Computed values

When SiBr4 (P21/c) is measured, the volume is 33.91 Å³/atom (147 K, diffraction). Within rev-vdW-DF2, SiBr₄ (P2₁/c, no. 14) is found to have an average volume per atom of 32.7 A^3/atom.
BaSrTi₂O₆ (P4/mmm, no. 123) (biaxially strained by -1.2% in the (100) plane) was studied in DFT (PBEsol), where its average volume per atom equals 12.0 A^3/atom.